Calculated properties

## orthorhombic AgAuCuSbTe4 (P222, No. 16)
HSE results
formation enthalpy: 0.02 eV per atom

## hexagonal chromium disilicide, (0001) plane strained biaxially by -1%
SCAN results
mean atomic volume: 11.4 Å³ per atom
expt.: unstrained CrSi2 (P6422): volume 12.02 Å³/atom (diffraction)

## Lu2PdAg (P4/mmm)
GGA-PBEsol results
formation enthalpy: -0.62 eV per atom

## orthorhombic ZnGaNO (Pca21, No. 29)
r²SCAN results
remark: without LO-TO splitting
highest-frequency Γ mode without LO–TO splitting: 709 cm⁻¹

## tetragonal calcium tantalum oxide (Ca2TaO4) (I4/mmm, No. 139), P = 2 GPa
TM results
DOS within ~0.2 eV of E_F: 0.370 states/eV per atom

## tetragonal yttrium scandium indium nitride (YScIn2N4) (I-4m2, No. 119), (001) plane strained biaxially by +4.5%
GGA-PBEsol results
mean atomic volume: 13.5 Å³ per atom

## orthorhombic magnesium metagermanate (MgGeO3) (Pmma, No. 51)
HSE06+BSE results
binding energy E_b of the lowest-energy direct exciton: 0.641 eV
optical gap (lowest bright exciton): 3.495 eV
n(589 nm) with excitonic effects: 1.872
expt.: MgGeO3 (phase not stated): refractive index 1.759 (at 589 nm, greatest principal value)

## HfNb3CN3 (P3m1)
WC results
DOS within ~0.2 eV of E_F: 0.414 states/eV per atom

## Ta2CSn (R-3m)
HSE results
lowest ω_opt(Γ) (< 0 if imaginary): 68.45 cm⁻¹

## orthorhombic SrScAl2 intermetallic (Amm2, No. 38)
GGA-PBEsol results
bulk modulus B_0: 42 GPa

## KLi3O2 (Pn-3m)
evGW0@r2SCAN results
calculated bandgap energy: 4.44 eV

## NbPd2 (Immm)
GGA-PBEsol results
formation enthalpy: -0.46 eV per atom

## monoclinic Fe4Ga4SiGe (C2/m, No. 12)
PBEsol+SOC results
remark: not the ground state
net magnetization: 0.60 μB per atom

## orthorhombic ditantalum pentoxide (Ta2O5) (Pmmn, No. 59), uniaxially strained by +1.5% along [010]
GGA-PBEsol results
lowest ω_opt(Γ) (< 0 if imaginary): 21.07 cm⁻¹
Tr(κ_L)/3 at 300 K: 11.40 W/(m·K)
average lattice thermal conductivity of the isotopically pure crystal at 300 K: 11.41 W/(m·K)
expt.: Ta2O5 (phase not stated): thermal conductivity 0.2 W/(m K) (thin film coating, photothermal displacement)

## Mo4STe7 (P3m1)
PET-MAD-S 1.6 (machine-learned potential) results
remark: doubtful: it includes the strain energy of another functional's geometry
formation enthalpy: -0.36 eV per atom

## HfTiSe3S (C2)
LDA results
remark: doubtful: it includes the strain energy of another functional's geometry
formation enthalpy: -1.38 eV per atom

## tetragonal K4H3F (I4/mmm, No. 139)
HLE17 results
reciprocal of the direction-averaged inverse hole effective mass: 4.357 mₑ

## monoclinic Eu6STe5 (C2/m, No. 12)
GGA-PBEsol results
formation enthalpy: -1.78 eV per atom

## BaCaMg2Au4Sn2 (C222)
HSE results
DOS within ~0.4 eV of E_F: 0.424 states/eV per atom
largest normal-mode wavenumber at the simulation cell's Brillouin-zone center: 229.3 cm⁻¹
mixing energy relative to BaMgAu2Sn and CaMgAu2Sn in the I-4m2 structure: 8.143 meV atom⁻¹

## cubic calcium zirconium manganese oxide (Ca2ZrMnO6) (Fm-3m, No. 225)
r²SCAN results
remark: not the ground state
calculated bandgap energy: 2.35 eV

## hexagonal hafnium niobium nitride (HfNbN2) (P-6m2, No. 187), 1/1 SL
GGA-PBEsol results
room-temperature resistivity: 23.8 μΩ cm

## rhombohedral potassium hexafluoroaurate(V) (KAuF6) (R-3, No. 148)
HSE results
calculated smallest valence-to-conduction band gap at the same k-point: 4.462 eV

## tetragonal Ag2TeI4 (I4/m, No. 87)
optB88-vdW results
calculated bandgap energy: 1.26 eV

## theta-Al2Cu (I4/mcm)
GGA-PBEsol results
remark: without LO-TO splitting
highest-frequency Γ mode without LO–TO splitting: 325 cm⁻¹

## hexagonal magnesium cadmium oxide (Mg3CdO4) (P-6m2, No. 187)
AM05 results
reciprocal of the direction-averaged inverse hole effective mass: 1.605 mₑ
shear modulus (VRH average): 43.38 GPa
Young's modulus (Voigt–Reuss–Hill average): 116.7 GPa
elastic stiffness constant C11: 163.0 GPa
elastic stiffness constant C12: 126.3 GPa

## V2Rh3 (Immm), at 12 GPa
HSE results
calculated bandgap energy: 0.00 eV

## cubic lutetium tin carbide (Lu3SnC) (Pm-3m, No. 221)
HSE results
calculated bandgap energy: 0.00 eV

## tetragonal Zr2TiZn intermetallic (P42/mmc, No. 131)
GGA-PBEsol results
room-temperature resistivity: 44.9 μΩ cm

## monoclinic lanthanum yttrium thallium sulfide (LaYTl2S4) (P2/m, No. 10)
LDA results
remark: doubtful: it includes the strain energy of another functional's geometry
formation enthalpy: -1.54 eV per atom

## monoclinic silver metaantimonate (AgSbO3) (C2/m, No. 12)
BEEF-vdW results
mean atomic volume: 15.0 Å³ per atom
expt.: AgSbO3 (Fd-3m): volume 13.44 Å³/atom (298 K, diffraction)

## Zr2Ir2BiSb (P-4m2)
HSE results
formation enthalpy: -1.05 eV per atom

## monoclinic CaMgAu2 intermetallic (C2/m, No. 12)
HSE results
DOS within ~0.4 eV of E_F: 0.375 states/eV per atom